Calculated properties

Q: What does PBEsol give for Co4Pd [I4/mmm, no. 139] (-1.5% biaxial strain in the (100) plane)?
A: The volume is 11.2 Å³ per atom.

Experimentally, AgGaSe2 (I-42d) has a volume of 24.26 Å³/atom (diffraction).
Q: What does r²SCAN give for silver gallium selenide [Aem2, no. 39]?
A: The volume is 25.1 Å³ per atom.

Task: estimate the r²SCAN result for ZrPdSi [Pnma] (at 2 GPa).
Answer: volume 16.2 Å³ per atom

Task: estimate the r2SCAN-L result for Ca2Rh3Pt [R-3m, no. 166] (at 2.5 GPa).
Answer: volume 17.8 Å³ per atom

Q: What does PET-OMat-S (machine-learned potential) give for Mg2Gd3Cd [Cmmm]?
A: The volume is 27.8 Å³ per atom.

As measured, TiAl2 (Cmmm) has a volume of 16.09 Å³/atom (diffraction).
Q: What does r²SCAN give for TiAl2 [Pmmn, no. 59]?
A: The volume is 16.4 Å³ per atom.

Q: What does r²SCAN give for Zr4Ti4ZnAg3 [I4mm, no. 107]?
A: The volume is 18.9 Å³ per atom.

Q: What does r²SCAN give for Sc3IrZn2 [I4/mmm] (+1% biaxial strain in the (001) plane)?
A: The volume is 17.9 Å³ per atom.

Task: estimate the SevenNet-0 (machine-learned potential) result for Hf4Ru2NiGa [R-3m, no. 166].
Answer: volume 17.4 Å³ per atom

In experiments on unstrained Li2Si3O7 (Pbcm), the volume is 11.95 Å³/atom (298 K, diffraction).
Q: What does r²SCAN give for Li2Si3O7 [Pbcm] (-1.6% uniaxial strain along [100])?
A: The volume is 11.8 Å³ per atom.

In the lab, unstrained C (R-3m) shows a volume of 8.74 Å³/atom (diffraction).
Task: estimate the rev-vdW-DF2 result for rhombohedral graphite (C) [R-3m] (+0.5% uniaxial strain along [11-20]).
Answer: volume 8.8 Å³ per atom

Q: What does HSE06 give for HgZn6Se7 [R3m, no. 160]?
A: The volume is 24.0 Å³ per atom.

Task: estimate the HSE06 result for LaCuF6 [R-3m, no. 166].
Answer: volume 12.0 Å³ per atom

Task: estimate the r²SCAN result for Sc2Pd4ZnIn [R-3m, no. 166] (+0.75% biaxial strain in the (11-20) plane).
Answer: volume 16.8 Å³ per atom

Q: What does r2SCAN+rVV10 give for Ni2AuAl4 [R-3m, no. 166]?
A: The volume is 15.5 Å³ per atom.

Q: What does AM05 give for W3Au [Pm-3n, no. 223] (-0.8% uniaxial strain along [111])?
A: The volume is 15.7 Å³ per atom.

Q: What does rev-vdW-DF2 give for MoVTe4 [P-3m1]?
A: The volume is 25.2 Å³ per atom.

Q: What does PET-OMAD-S (machine-learned potential) give for Cs2Na2Mg4Sb3As [I4mm, no. 107]?
A: The volume is 32.2 Å³ per atom.

Task: estimate the EAM (force field) result for ZrFePt4 [F-43m].
Answer: volume 15.8 Å³ per atom

In experiments on unstrained U3Si (I4/mcm), the volume is 19.77 Å³/atom (diffraction).
Q: What does PBEsol give for tetragonal triuranium silicide (+0.8% biaxial strain in the (100) plane)?
A: The volume is 18.6 Å³ per atom.

Q: What does PET-OMat-S (machine-learned potential) give for WRu2Al6 [Fmmm, no. 69]?
A: The volume is 14.6 Å³ per atom.

Task: estimate the r2SCAN+rVV10 result for GeSi6C3 [R3m, no. 160].
Answer: volume 14.2 Å³ per atom

Experimentally, TaAl3 (I4/mmm) has a volume of 15.75 Å³/atom (293 K, diffraction).
Task: estimate the HSE06 result for D022 tantalum trialuminide [I4/mmm, no. 139].
Answer: volume 15.6 Å³ per atom

Q: What does PBEsol give for Ca2Ir4LiSi3 [P-4m2, no. 115]?
A: The volume is 16.3 Å³ per atom.